First-principles data

Sc$_2$Si$_2$Te$_3$S$_3$ (space group P1, no. 1) by r2SCAN+rVV10 -> volume per atom 26.4 Å3/atom
Mo$_3$Be$_2$ (space group P4/mbm, no. 127) by r²SCAN -> volume per atom 12.4 Å3/atom
Ca$_2$MgTe$_3$ (space group C2/m, no. 12) by r2SCAN+rVV10 -> volume per atom 30.0 Å3/atom
NaPd3Si2 (space group P6/mmm) by r²SCAN -> volume per atom 16.8 Å3/atom
Ni$_{15}$Zn$_{12}$Al$_2$As$_2$ (space group C2/m, no. 12) by r²SCAN -> volume per atom 12.0 Å3/atom
Cu$_{14}$Ni$_2$Te$_{15}$ (space group Pm, no. 6) by r²SCAN -> volume per atom 24.3 Å3/atom
Ba2Sb (space group I4/mmm) by r2SCAN+rVV10 -> volume per atom 42.7 Å3/atom
HfSiSe (space group P4/nmm) by r²SCAN -> volume per atom 19.3 Å3/atom; vs lab value: volume = 18.27 Å³/atom (diffraction)
Y7Cu16MoO32 (space group C2) by r2SCAN+U -> volume per atom 10.7 Å3/atom
CaTh(PO$_4$)$_2$ (space group I$\bar{4}$m2, no. 119) by r²SCAN -> volume per atom 12.8 Å3/atom
InNHF (space group P21) by HSE06+D3 -> volume per atom 10.9 Å3/atom
Ti5Si4 (space group P41212) by r²SCAN -> volume per atom 15.1 Å3/atom
CsSc$_{21}$Te$_{32}$ (space group C2/m, no. 12) by r2SCAN+rVV10 -> volume per atom 34.4 Å3/atom
BiSnI$_5$ (space group C2/m, no. 12) by r2SCAN+rVV10 -> volume per atom 42.2 Å3/atom
NbCu$_3$Po$_4$ (space group P$\bar{4}$3m, no. 215) by r²SCAN -> volume per atom 28.3 Å3/atom
In$_2$GeTe$_6$ (space group C2/c, no. 15) by r2SCAN+rVV10 -> volume per atom 37.6 Å3/atom